{"formula": "Ag2GaAlTe4", "sg": "I-4", "xc": "PBEsol", "remark": "doubtful: it includes the strain energy of another functional's geometry", "E_form [eV per atom]": -0.3}
{"formula": "Zr₄Al₃C₆", "sg": "P6₃/mmc, no. 194", "case": "at 5 gigapascals", "xc": "PBEsol", "V/N [Å³ per atom]": 12}
{"formula": "PbGeCSi", "sg": "P3m1, no. 156", "xc": "PBE", "remark": "doubtful: it includes the strain energy of another functional's geometry", "E_form [eV per atom]": 0.7}
{"formula": "LiCd", "sg": "Pm3̄m, no. 221", "xc": "PBE+D3(BJ)", "calculated Eg [eV]": 0.0}
{"formula": "MgZnSi₂As₄", "sg": "I4̄, no. 82", "xc": "r2SCAN", "lattice parameter a [Å]": 5.741, "lattice constant c [Å]": 10.89, "theoretical density [g/cc]": 4.121, "average nearest-neighbor distance [Å]": 2.403, "distance from silicon to the closest atom in its first coordination shell [Å]": 2.359, "largest Si–ligand distance in the first coordination shell [Å]": 2.371}
{"formula": "K₂NaGaP₂", "sg": "Ibam, no. 72", "experiment": "volume 25.56 Å³/atom (diffraction)", "xc": "PBE", "V/N [Å³ per atom]": 26}
{"formula": "β-Pt₂Si", "case": "uniaxial strain ε = +1.5% along [11̄00]", "xc": "MACE-MPA-0 (machine-learned potential)", "E_strain [meV atom⁻¹]": 0.059, "applied uniaxial stress (σ > 0 for tension) [GPa]": 0.233}
{"formula": "SnBi₂S₂Te₂", "sg": "I4̄m2, no. 119", "xc": "MACE-MPA-0 (machine-learned potential)", "V/N [Å³ per atom]": 31}
{"formula": "MoTeSe", "case": "nanosheet", "xc": "r2SCAN", "lattice parameter a [Å]": 3.435, "unit-cell parameter b [Å]": 5.931, "average nearest-neighbor distance [Å]": 2.596, "thickness excluding van der Waals radii [Å]": 3.741}
{"formula": "Mn₃Ir", "sg": "P6₃/mmc, no. 194", "case": "+2.4% biaxial strain parallel to (101̄0), zero out-of-plane strain", "xc": "PBE", "average nearest-neighbor distance [Å]": 2.476, "distance from manganese to the closest atom in its first coordination shell [Å]": 2.436, "largest Mn–ligand distance in the first coordination shell [Å]": 2.833}
{"formula": "Ba₂PbHf₃O₉", "sg": "P4/mmm, no. 123", "xc": "SevenNet-0 (machine-learned potential)", "GH [GPa]": 90.66, "E_VRH [GPa]": 229.7, "C11 [GPa]": 306.9, "C12 [GPa]": 94.63, "C13 [GPa]": 91.77, "C33 [GPa]": 306.7}
{"formula": "PbSi4C3Ge2", "sg": "R3m", "xc": "r²SCAN+rVV10", "E_form [eV per atom]": 0.1}
{"formula": "Cd₃Se₂Te", "sg": "Cmc2₁, no. 36", "case": "ε = -3.6% along [100], all other strain components zero", "xc": "PET-OMAD-S+D3(BJ) (machine-learned potential)", "E_strain [meV atom⁻¹]": 8.514, "applied uniaxial stress (σ > 0 for tension) [GPa]": -2.635}
{"formula": "Zn3V2O8", "sg": "Cmce", "experiment": "band gap 2.96 eV (powder, UV-vis absorption edge with integrating sphere)", "xc": "PBE0", "calculated smallest valence-to-conduction band gap at the same k-point [eV]": 5.066}
{"formula": "MgCdTe2", "sg": "R3m", "xc": "PBEsol+D3", "GH [GPa]": 11.72, "E_VRH [GPa]": 32.12, "C11 [GPa]": 61.48, "C12 [GPa]": 34.09, "C13 [GPa]": 30.22}
{"formula": "CsCrP₂Te₇", "sg": "C2, no. 5", "case": "uniaxial strain ε = -1% along [100]", "xc": "PBE", "V/N [Å³ per atom]": 40}